{"formula": "Y2CoIr2Rh", "sg": "C2/m, monoclinic", "xc": "SOGGA11", "volume per atom [Å^3/atom]": 17}
{"formula": "Ca2SiO4", "sg": "C2/c", "xc": "r2SCAN+D3(BJ)", "volume per atom [Å^3/atom]": 13, "measured": "Ca2SiO4 (P21/c): volume = 12.33 Å³/atom (diffraction)"}
{"formula": "NaAsS2", "sg": "C2/c, monoclinic", "xc": "HSE06", "volume per atom [Å^3/atom]": 23, "measured": "NaAsS2 (P21/c): volume = 23.00 Å³/atom (diffraction)"}
{"formula": "NiCu", "sg": "Pmma, orthorhombic", "xc": "EAM (force field)", "volume per atom [Å^3/atom]": 12}
{"formula": "Pd2Ga", "sg": "P-1", "xc": "r²SCAN", "volume per atom [Å^3/atom]": 15, "measured": "Pd2Ga (Pnma): volume = 14.43 Å³/atom (295 K, diffraction)"}
{"formula": "RhSnTe", "sg": "P21/c", "xc": "PET-OMAD-S+D3(BJ) (machine-learned potential)", "volume per atom [Å^3/atom]": 21}
{"formula": "WSiO4", "sg": "I41md, tetragonal", "xc": "PET-OMAD-S (machine-learned potential)", "volume per atom [Å^3/atom]": 9}
{"formula": "Cu2GeTe3", "sg": "Cm", "xc": "BLYP", "volume per atom [Å^3/atom]": 31}
{"formula": "La2PuB6C3", "sg": "R-3m, rhombohedral", "xc": "SOGGA", "remark": "not the ground state", "volume per atom [Å^3/atom]": 12}
{"formula": "Mn2Rh3Sb", "sg": "P-3m1, trigonal", "xc": "PBEsol", "volume per atom [Å^3/atom]": 15}
{"formula": "Pb4Sn2Te5Se", "sg": "C2/m, monoclinic", "xc": "PBEsol", "volume per atom [Å^3/atom]": 32}
{"formula": "EuMgBi2", "sg": "Fmmm", "xc": "MACE-MPA-0 (machine-learned potential)", "volume per atom [Å^3/atom]": 31}
{"formula": "NiPd7Cu2Ag2", "sg": "P1", "xc": "MACE-MPA-0 (machine-learned potential)", "volume per atom [Å^3/atom]": 15}
{"formula": "In2Ga2AlSb5", "sg": "I-4m2, tetragonal", "xc": "r²SCAN", "volume per atom [Å^3/atom]": 31}
{"formula": "ordered TlCl0.6Br0.4", "sg": "C2/m, monoclinic", "xc": "PET-OMat-S (machine-learned potential)", "volume per atom [Å^3/atom]": 37}
{"formula": "Ba6Se4S", "sg": "C2/m, monoclinic", "xc": "SOGGA11", "volume per atom [Å^3/atom]": 39}
{"formula": "ZrSe5", "sg": "Cmcm", "xc": "rev-vdW-DF2", "volume per atom [Å^3/atom]": 26}
{"formula": "AgAu3Cu2Ga4", "sg": "Amm2, orthorhombic", "xc": "PET-OMat-S (machine-learned potential)", "volume per atom [Å^3/atom]": 16}
{"formula": "cubic perovskite potassium cadmium fluoride", "xc": "PET-MAD-S 1.6 (machine-learned potential)", "volume per atom [Å^3/atom]": 17, "measured": "KCdF3 (Pnma): volume = 16.13 Å³/atom (diffraction)"}
{"formula": "CV2", "sg": "Pbcn", "xc": "r²SCAN", "volume per atom [Å^3/atom]": 11, "measured": "volume = 10.99 Å³/atom (diffraction)"}
{"formula": "Ge3Se2O4", "sg": "P1", "xc": "HSE06", "volume per atom [Å^3/atom]": 18}
{"formula": "Sc3GaAlN5", "sg": "Imm2, orthorhombic", "xc": "SevenNet-l3i5 (machine-learned potential)", "volume per atom [Å^3/atom]": 11}
{"formula": "HfZrW2C4", "sg": "C2/m", "xc": "r²SCAN", "volume per atom [Å^3/atom]": 11}
{"formula": "InAl2As2Sb", "sg": "Cm", "xc": "r²SCAN", "volume per atom [Å^3/atom]": 27}